dipotassium acetylide (Pnma, orthorhombic) by r2SCAN meta-GGA -> energy above competing phases 180 meV/atom
K3GdF6 (P21/c) by r2SCAN+rVV10 (remark: the magnetic order is undecided) -> net magnetic moment 0.70 μB per atom
AgCd (Pmma, orthorhombic) by r2SCAN meta-GGA -> formation energy -0.07 eV per atom [experimental value: AgCd (Pm-3m): formation enthalpy = -0.0565 eV/atom (298 K)]
AuGaCl4 (P-42c, tetragonal) by r2SCAN meta-GGA -> formation energy -0.90 eV per atom
KLiSc2Te4 (R-3m) by r2SCAN+rVV10 -> net magnetic moment 0.00 μB per atom
Li3VTe2O9 (P-1, triclinic) by r2SCAN+U -> density 4.17 g/cm³, energy above competing phases 61 meV/atom
CoICl (Cc, monoclinic) by r2SCAN+U -> net magnetic moment 0.00 μB per atom
LiMgTaO4 (Cmcm, orthorhombic) by HSE06 hybrid DFT -> calculated least direct gap 6.23 eV, density 5.63 g/cm³, energy above competing phases 100 meV/atom
In3GaP4 (I-42m, tetragonal) by r2SCAN meta-GGA -> volume 24.3 Å³ per atom
CuFeCl6 (P2/c, monoclinic) by r2SCAN+U -> largest atomic moment 3.85 μB, magnetisation 0.00 T, lead of parallel spins over the best other order -2 meV per magnetic atom
SrCu2Sn2 (C2/m, monoclinic) by r2SCAN meta-GGA -> formation energy -0.38 eV per atom
A-lanthanum sesquioxide by the RPA on the volume (on PBEsol's orbitals) -> volume by the RPA 16.41 Å³ per atom [experimental value: La2O3 (Ia-3): volume = 18.62 Å³/atom (diffraction)]
Zr2BS (P63/mmc, hexagonal) by GGA-PBE -> formation energy -1.24 eV per atom
sodium sulfhydrate (P213, cubic) by r2SCAN meta-GGA -> density 1.81 g/cm³, energy above competing phases 22 meV/atom, cohesive energy 2.91 eV/atom [experimental value: NaHS (rhombohedral, R-3m): density = 1.79 g/cm³]
TcNiP (Pnma, orthorhombic) by r2SCAN meta-GGA -> volume 11.8 Å³ per atom
Ti4Ni2Tl (I4/mmm) by r2SCAN+rVV10 -> density 7.79 g/cm³, energy above competing phases 74 meV/atom, cohesive energy 4.73 eV/atom, states at Fermi level 0.64 per eV per atom
BeSi2B2 (P-4m2, tetragonal) by r2SCAN meta-GGA -> calculated band gap 0.00 eV
NaMn2CuP2 (I4mm, tetragonal) by r2SCAN meta-GGA -> net magnetic moment 0.00 μB per atom
MgPtO3 (R-3, rhombohedral) by DD-r2SCANH with spin-orbit coupling -> excess of the least direct gap over the band gap by DD-r2SCANH 0.08 eV
Tl2O (R-3m) by rev-vdW-DF2 -> density 9.94 g/cm³, energy above competing phases -85 meV/atom [experimental value: density = 10.36 g/cm³ (rhombohedral)]
Na2LiBe2F7 (P-421m) by HSE06 hybrid DFT -> calculated least direct gap 9.56 eV, density 2.42 g/cm³, energy above competing phases -1 meV/atom
Fe2CoRhIr2 (P-3m1, trigonal), double counting: fixed, kelvin: 600 by PBEsol+DMFT at 600 K with a fixed double counting -> magnetic ions' share of the states at the poorer edge of the gap by DMFT, taken as 0 if there is no gap or a wide band sets it 0.0 %
GdTi3Ni3Sn4 (R3m, rhombohedral) by r2SCAN meta-GGA -> formation energy -0.55 eV per atom
NbRhB (P-62m, hexagonal) by r2SCAN meta-GGA -> shear modulus 131 GPa, Young's modulus 341 GPa
BeAlCrO4 (C2/m) by GGA-PBE -> net magnetic moment 0.00 μB per atom
Cr2F7 (Imma, orthorhombic) by r2SCAN+U -> density 3.27 g/cm³, energy above competing phases 25 meV/atom
Li2PtAs2 (P21/c, monoclinic) by r2SCAN+rVV10 -> density 7.04 g/cm³, energy above competing phases -18 meV/atom, cohesive energy 3.81 eV/atom
NiHfS2 (P3m1, trigonal) by r2SCAN meta-GGA -> density 7.48 g/cm³, energy above competing phases 37 meV/atom, cohesive energy 5.55 eV/atom
germanium(IV) oxide (I-4m2, tetragonal) by HSE06 hybrid DFT -> calculated band gap 5.78 eV [experimental value: GeO2 (rutile, P42/mnm): band gap = 4.68 eV (10 K, optical absorption)]
TaCoB3 (Cmcm, orthorhombic) by GGA-PBE -> volume 8.7 Å³ per atom
sodium metagallate (Fd-3m, cubic) by r2SCAN meta-GGA -> formation energy -2.00 eV per atom
TaW2ReB4 (Pmm2) by r2SCAN meta-GGA -> net magnetic moment 0.00 μB per atom